Calculated properties

Task: estimate the DFT (PBEsol) result for Zr$_2$Ti$_3$Ge$_4$ [P2$_1$/c] (+2.4% biaxial strain in the (001) plane, other dimensions held).
Answer: density of states within about 0.4 eV of the Fermi level 0.636 states/eV per atom, energy relative to the unstrained cell 18.34 meV/atom and mean in-plane stress, positive in tension 7.555 GPa

Task: estimate the LAK result for W$_6$AgSe$_8$ [R-3].
Answer: density of states within about 0.4 eV of the Fermi level 0.508 states/eV per atom

Q: What does HSE06 hybrid DFT give for MgY$_2$Zn$_2$Cd$_2$ [P1]?
A: The density of states within about 0.4 eV of the Fermi level is 0.469 states/eV per atom.

Q: What does HSE06 hybrid DFT give for Y$_3$Li$_4$Ge$_4$ [Immm]?
A: The density of states within about 0.4 eV of the Fermi level is 0.192 states/eV per atom.

Task: estimate the r2SCAN meta-GGA result for CoPtSe4 [C2/m].
Answer: density of states within about 0.4 eV of the Fermi level 0.354 states/eV per atom

Task: estimate the r2SCAN meta-GGA result for TaCo$_6$Ti$_5$ [Cmmm] (at 5 GPa).
Answer: density of states within about 0.4 eV of the Fermi level 0.646 states/eV per atom, spin polarisation near the Fermi level 68.11 % and largest spin moment on one atom 1.313 μB

Q: What does DFT (PBEsol) give for Ti8V3CrIr4 [Pm-3m]?
A: The density of states within about 0.4 eV of the Fermi level is 1.052 states/eV per atom, the spin polarisation near the Fermi level is -25.75 % and the largest spin moment on one atom is 1.047 μB.

Task: estimate the vdW-DF2 result for Ta$_3$Si [I-4].
Answer: density of states within about 0.4 eV of the Fermi level 0.703 states/eV per atom

Q: What does rVV10 give for ReSTe [Cm]?
A: The density of states within about 0.4 eV of the Fermi level is 0.402 states/eV per atom.

Task: estimate the LDA (VWN) result for Ga2CrTeO8 [#65] (biaxial ε_∥ = +2.4%, (001) plane).
Answer: density of states within about 0.4 eV of the Fermi level 0.203 states/eV per atom, spin polarisation near the Fermi level 88.67 % and largest spin moment on one atom 1.784 μB

Task: estimate the r2SCAN meta-GGA result for UAuSb$_2$ [P4/nmm] (+3% biaxial strain in the (001) plane, other dimensions held).
Answer: density of states within about 0.4 eV of the Fermi level 0.802 states/eV per atom and largest spin moment on one atom 2.508 μB

Task: estimate the r2SCAN meta-GGA result for MgCd$_2$Y$_3$Au$_2$Ag [Amm2] (Amm2 order with 33% unlike pairs).
Answer: density of states within about 0.4 eV of the Fermi level 0.643 states/eV per atom and energy relative to the Amm2 order with 67% unlike pairs 5.844 meV/atom

Task: estimate the DFT (PBEsol) result for Fe7GaAl4 [P-3m1].
Answer: density of states within about 0.4 eV of the Fermi level 0.822 states/eV per atom, spin polarisation near the Fermi level -30.38 % and largest spin moment on one atom 2.184 μB

Q: What does GAM give for Fe$_5$CoGa$_2$ [Pbam] (-1.5% uniaxial strain along [100])?
A: The density of states within about 0.4 eV of the Fermi level is 0.671 states/eV per atom, the spin polarisation near the Fermi level is -53.54 % and the largest spin moment on one atom is 2.633 μB.

Q: What does HSE06 hybrid DFT give for Ta$_2$Ir$_5$RuGe$_4$ [I4/mmm] (+0.8% biaxial strain in the (001) plane)?
A: The density of states within about 0.4 eV of the Fermi level is 0.296 states/eV per atom, the energy relative to the unstrained cell is 2.903 meV/atom and the mean in-plane stress, positive in tension is 3.797 GPa.

Q: What does r2SCAN meta-GGA give for HfRhP [Pnma]?
A: The density of states within about 0.4 eV of the Fermi level is 0.190 states/eV per atom.

Task: estimate the GAM result for MnRh$_3$O$_8$ [R-3m] (remark: doubtful).
Answer: density of states within about 0.4 eV of the Fermi level 0.654 states/eV per atom, spin polarisation near the Fermi level 36.65 % and largest spin moment on one atom 3.147 μB

Task: estimate the rVV10 result for USb$_2$ [P4/nmm].
Answer: density of states within about 0.4 eV of the Fermi level 1.924 states/eV per atom and largest spin moment on one atom 1.783 μB
As measured, USb2 (P4/nmm) has an ordered moment of 1.9 μB (for U, at a low temperature, by neutron diffraction, on a single crystal).

Q: What does r2SCAN meta-GGA give for CoNiAgAl3 [I4/mmm] (I4/mmm order with 100% unlike pairs)?
A: The density of states within about 0.4 eV of the Fermi level is 0.500 states/eV per atom.

Q: What does TASK give for Sn$_3$Pb$_3$C$_4$Ge$_2$ [Pmm2]?
A: The density of states within about 0.4 eV of the Fermi level is 0.118 states/eV per atom.

Task: estimate the DFT (PBEsol) result for LiZrCoSi [P4/nmm].
Answer: density of states within about 0.4 eV of the Fermi level 0.485 states/eV per atom, spin polarisation near the Fermi level -26.48 %, largest spin moment on one atom 0.631 μB and energy relative to the F-43m order 240.4 meV/atom

Q: What does r²SCAN+D3(BJ)-ATM give for WReS$_2$Te$_2$ [Cm] (at 4 GPa)?
A: The density of states within about 0.4 eV of the Fermi level is 0.183 states/eV per atom.

Task: estimate the r²SCAN+D3(BJ) result for LuSe$_5$ [Cmcm] (-1.5% biaxial strain in the (010) plane).
Answer: density of states within about 0.4 eV of the Fermi level 0.411 states/eV per atom, energy relative to the unstrained cell 4.391 meV/atom and mean in-plane stress, positive in tension -1.855 GPa

Task: estimate the r²SCAN+rVV10 result for Ta$_6$CrMo$_5$ [Immm].
Answer: density of states within about 0.4 eV of the Fermi level 0.795 states/eV per atom

Task: estimate the BEEF-vdW result for NiGa4 [P3121].
Answer: density of states within about 0.4 eV of the Fermi level 0.365 states/eV per atom

Task: estimate the r²SCAN+SOC result for MgPdGa [P2$_1$/c].
Answer: density of states within about 0.4 eV of the Fermi level 0.268 states/eV per atom

Q: What does WC give for AgGaTe2 [Amm2]?
A: The density of states within about 0.4 eV of the Fermi level is 0.282 states/eV per atom.

Task: estimate the r2SCAN meta-GGA result for MnFe$_4$Pt$_3$Pd$_4$ [Pmmm] (+3% shear strain between [100] and [010]) (remark: not the ground state).
Answer: density of states within about 0.4 eV of the Fermi level 0.649 states/eV per atom, spin polarisation near the Fermi level -50.01 % and largest spin moment on one atom 3.958 μB

Task: estimate the r²SCAN+D3(BJ) result for ReMo$_3$S$_7$Se [P3m1].
Answer: density of states within about 0.4 eV of the Fermi level 0.307 states/eV per atom, spin polarisation near the Fermi level 25.02 %, shear modulus (Hill average) 30.61 GPa, Young's modulus (Hill average) 76.59 GPa, elastic constant C11 161.3 GPa and elastic constant C12 69.87 GPa

Task: estimate the TM result for TiCuPd [P6/mmm].
Answer: density of states within about 0.4 eV of the Fermi level 1.022 states/eV per atom

Task: estimate the r²SCAN+D3(BJ) result for Si3CGe2 [P-4m2].
Answer: density of states within about 0.4 eV of the Fermi level 0.072 states/eV per atom

Q: What does DFT (PBEsol) give for Ni2MnSb [Pm-3m]?
A: The density of states within about 0.4 eV of the Fermi level is 0.583 states/eV per atom, the spin polarisation near the Fermi level is -1.68 %, the largest spin moment on one atom is 3.404 μB and the energy relative to the Fm-3m order is 122.1 meV/atom.